| compound | symmetry | case | measured | theory | remark | formation energy per atom [eV per atom] |
|---|---|---|---|---|---|---|
| In3GaAlN5 | Cm | - | - | SevenNet-l3i5 (machine-learned potential) | - | -0.31 |
| GaAl$_4$Sb$_5$ | R3m | - | - | PET-OMat-S (machine-learned potential) | - | -0.15 |
| Zn$_2$Cl$_3$Br | P-6m2 | - | - | PBEsol | - | -0.87 |
| Re2S3Se | P3m1 | - | - | PBE+D3(BJ) | - | -0.33 |
| ZnCdSe2 | P4mm | - | - | rev-vdW-DF2 | - | -0.11 |
| ZrTa$_5$C$_6$ | P-3m1 | - | - | r2SCAN | - | -0.81 |
| WCr$_2$B$_3$ | Cmcm | - | - | PBE | - | -0.46 |
| NaBaFeO3 | Cmce | - | - | PBE+U | - | -2.16 |
| ScGaAlN$_3$ | P3m1 | - | - | PET-OMat-S (machine-learned potential) | - | -1.13 |
| rock-salt GeS | Fm-3m | - | GeS (Pnma): formation enthalpy -69 kJ/mol (298 K) | r2SCAN | - | -0.15 |
| LaScO$_3$ | P3m1 | - | - | PBEsol | - | -3.42 |
| V$_3$MoO$_6$ | R3 | - | - | LDA | doubtful: it includes the strain energy of another functional's geometry | -2.57 |
| calcite-type AlBO$_3$ | - | - | - | LDA | doubtful: it includes the strain energy of another functional's geometry | -3.18 |
| TlAu$_3$NI | P3m1 | - | - | PET-OMAD-S (machine-learned potential) | - | 0.42 |
| WMoSe$_4$ | - | sheet | - | SevenNet-l3i5 (machine-learned potential) | - | -0.53 |
| Fe$_2$CoNi | P2/m | - | - | PBEsol | - | 0.04 |
| GaS | Fm-3m | - | GaS (P63/mmc): formation enthalpy -46.4 kcal/mol (298 K, combustion calorimetry) | PBE+D3(BJ) | - | -0.53 |
| Cd$_6$S$_3$Se$_2$Te | Cm | - | - | PET-OMAD-S (machine-learned potential) | - | -0.55 |
| PtN$_6$H$_{12}$O$_4$ | C2/m | - | - | rev-vdW-DF2 | doubtful: the cells may be in different spin or electronic states, so their differences needn't come from the stated change | -0.35 |
| In$_2$AlNAs$_2$ | P3m1 | - | - | PBE | - | -0.16 |
| SnSi$_3$Ge$_4$ | I-42m | - | - | r2SCAN | - | 0.05 |
| Mg$_2$SbCl | P3m1 | - | - | PBEsol | - | -0.81 |
| BaCaHf$_2$O$_6$ | Fm-3m | - | - | r2SCAN | doubtful | -3.56 |
| Ti$_3$Mn$_3$Si$_8$ | Pmm2 | - | - | PBE | - | -0.23 |
| Ta$_5$Ge$_3$ | I4/mcm | - | - | PET-OMAD-S (machine-learned potential) | - | -0.43 |
| RuIr3O8 | R-3 | - | - | rSCAN | doubtful: it includes the strain energy of another functional's geometry | -0.94 |
| Sc$_2$CdSnO$_6$ | P-6m2 | - | - | MACE-MPA-0+D3(BJ) (machine-learned potential) | - | -2.40 |
| Eu$_2$SrIrO$_6$ | Fm-3m | - | - | MACE-MPA-0 (machine-learned potential) | - | -2.09 |
| CuScO$_2$ | P4/mmm | - | - | LDA | - | -2.16 |
| Gd3Ni8Al | P63/mmc | - | - | PBE+U | - | -0.39 |
| KTaO3 | Pm-3m | - | formation enthalpy -1408 kJ/mol (perovskite, powder, calorimetry) | PBE | - | -2.67 |
| In4PAs2Sb | Cm | - | - | rSCAN | doubtful: it includes the strain energy of another functional's geometry | -0.32 |